According to r2SCAN, Y2Pt5Bi in P-3m1 has a bulk modulus K of 126 GPa.
According to PBEsol, Th2ZrNbSb2 in No. 71 has a bulk modulus K of 110 GPa.
At the r2SCAN level, TiV2Mn4Ga in No. 139 shows a bulk modulus K of 102 GPa.
According to r2SCAN, YRuBO5 in No. 2 has a bulk modulus K of 175 GPa.
According to r2SCAN, Ba2OsO3N in No. 71 has a bulk modulus K of 137 GPa.
At the r2SCAN level, AlSi3C3N in No. 156 shows a bulk modulus K of 222 GPa.
According to r2SCAN+U, Fe3O4 in P2/m has a bulk modulus K of 171 GPa. When Fe3O4 (magnetite, Fd-3m) is measured, the bulk modulus is 186 GPa (K' fixed at 4, high-pressure X-ray diffraction).
At the r2SCAN level, LiCrS2 in No. 186 shows a bulk modulus K of 66 GPa.
According to r2SCAN, ramsdellite TiO2 has a bulk modulus K of 89 GPa. Measurements on it find a bulk modulus of 309 GPa (quasi-hydrostatic compression in a laser-heated diamond anvil cell).
According to r2SCAN, Mo3NH2 in No. 187 has a bulk modulus K of 313 GPa.
At the r2SCAN+rVV10 level, BaSbF5 in No. 57 shows a bulk modulus K of 32 GPa.
According to r2SCAN+rVV10, rock-salt PbSe has a bulk modulus K of 55 GPa. In the lab, PbSe (Fm-3m) shows a bulk modulus of 54 GPa (clausthalite).
At the r2SCAN level, Ti2N2S in No. 194 shows a bulk modulus K of 182 GPa.
At the r2SCAN+U level, MnAlF7 in No. 5 shows a bulk modulus K of 56 GPa.
According to r2SCAN+rVV10, Mn3N4 in No. 164 has a bulk modulus K of 86 GPa.
According to r2SCAN+rVV10, Cs3RbPb2Sn2 in No. 9 has a bulk modulus K of 12 GPa.